Calculated properties

HSE06+D3(BJ) run on WSSe (space group P-3m1), -2.4% biaxial strain parallel to (0001) finished: calculated smallest direct gap = 2.513 eV; vs expt.: WSSe (alloy, P63/mmc): optical gap = 1.77 eV (1 layer, micro-photoluminescence peak)
hybrid DFT (HSE06) run on AlB2P2Sb (space group P3m1), cell parameters taken from GaB2P2Sb finished: calculated smallest direct gap = 1.327 eV
evGW@r2SCAN run on BaLaH5 (space group C2/c) finished: calculated smallest direct gap = 4.712 eV
GW (G0W0@r2SCAN) run on Na2CsSbSeS3 (space group Cm) finished: calculated smallest direct gap = 4.162 eV
BLYP run on zinc-blende BP (space group F-43m), -3.6% uniaxial strain along [001], other dimensions held finished: calculated smallest direct gap = 3.177 eV; vs expt.: BP (F-43m): smallest direct gap = 4.25 eV (film, photo- and electroreflectance)
hybrid DFT (HSE06) run on Zn3Hg2S2Te3 (space group Imm2), +2% [100] uniaxial strain finished: calculated smallest direct gap = 0.806 eV, energy relative to the unstrained cell = 2.019 meV/atom, uniaxial stress, positive in tension = 1.168 GPa
PBEsol+D3 run on Zn2SeCl2 (space group P-3m1) finished: calculated smallest direct gap = 1.422 eV
vdW-DF3-opt2 run on wurtzite ZnTe (space group P63mc) finished: calculated smallest direct gap = 1.116 eV; vs expt.: ZnTe (P63mc): band gap = 2.3 eV (nanostructure, micro-photoluminescence of single nanowires at room temperature)
r2SCAN-L run on AlBNP (space group P3m1), P = 5 GPa finished: calculated smallest direct gap = 1.755 eV
HISS run on Bi4SnSe7 (space group P-3m1) finished: calculated smallest direct gap = 0.872 eV
TM run on TiZrBa2O6 (space group Fm-3m), -1.5% [111] uniaxial strain finished: calculated smallest direct gap = 2.399 eV
PBE0 run on Hg4BeSe5 (space group I-4), -2% biaxial strain parallel to (001) finished: calculated smallest direct gap = 1.143 eV